{"compound": "anorpiment (As2S3)", "space_group": "P-1", "method": "rVV10", "formation energy from the elements [eV atom⁻¹]": -0.24, "measured": "As2S3 (orpiment, P21/c): formation enthalpy = -22.156 kcal/mol (298 K)"}
{"compound": "InGa3TeSe2S", "space_group": "Cm", "method": "SevenNet-0+D3(BJ) (machine-learned potential)", "G_VRH [GPa]": 12.56, "Young's modulus E in the Hill approximation [GPa]": 32.59, "maximum zone-centre phonon frequency ω_max of the modelled cell [1/cm]": 281.3, "mixing enthalpy with respect to Cm In4TeSe2S and Cm Ga4TeSe2S [meV/atom]": 5.256, "Hill-averaged Poisson ratio": 0.297}
{"compound": "Sr2SbI", "space_group": "R-3m", "method": "PBEsol", "harmonic average of the effective mass of holes over crystal directions [m_e]": 0.454, "G_VRH [GPa]": 14.40, "Young's modulus E in the Hill approximation [GPa]": 36.09, "second-order elastic constant C11 [GPa]": 48.05, "second-order elastic constant C12 [GPa]": 15.54}
{"compound": "rock-salt indium mononitride", "space_group": "Fm-3m", "system": "shear strain of +2.25% between the [110] and [001] directions", "method": "HSE06", "remark": "without LO-TO splitting", "highest-frequency Γ mode without LO–TO splitting [1/cm]": 280, "measured": "InN (F-43m): highest zone-centre phonon = 457 cm⁻¹ (film, Raman scattering)"}
{"compound": "orthorhombic tridymite (silicon(IV) oxide)", "space_group": "C2221", "system": "ε_[001] = -1%, uniaxial", "method": "MACE-MPA-0 (machine-learned potential)", "cell volume per atom [Å^3/atom]": 15.7, "measured": "unstrained SiO2 (C2221): volume = 15.08 Å³/atom (diffraction)"}
{"compound": "CuIn5", "space_group": "P4/mmm", "method": "PBEsol", "formation energy from the elements [eV atom⁻¹]": 0.04}
{"compound": "V3Mo3Sb2", "space_group": "R32", "method": "HSE06", "formation energy from the elements [eV atom⁻¹]": -0.20}
{"compound": "Al2Cu", "space_group": "C2/m", "method": "PET-OMat-S (machine-learned potential)", "cell volume per atom [Å^3/atom]": 14.6, "measured": "Al2Cu (I4/mcm): volume = 14.96 Å³/atom (diffraction)"}
{"compound": "Ba2MgAlBO6", "space_group": "R3m", "method": "PBEsol", "CBM effective mass [m_e]": 0.47}
{"compound": "BaCaMo2O8", "space_group": "I-4", "method": "MS-PBEl", "formation energy from the elements [eV atom⁻¹]": -2.49}
{"compound": "CdHg3S2Te2", "space_group": "R3m", "method": "PBEsol", "formation energy from the elements [eV atom⁻¹]": -0.19}
{"compound": "Pb2Sn2Te3Se", "space_group": "Cm", "method": "EV93", "remark": "doubtful", "harmonic average of the effective mass of holes over crystal directions [m_e]": 0.095}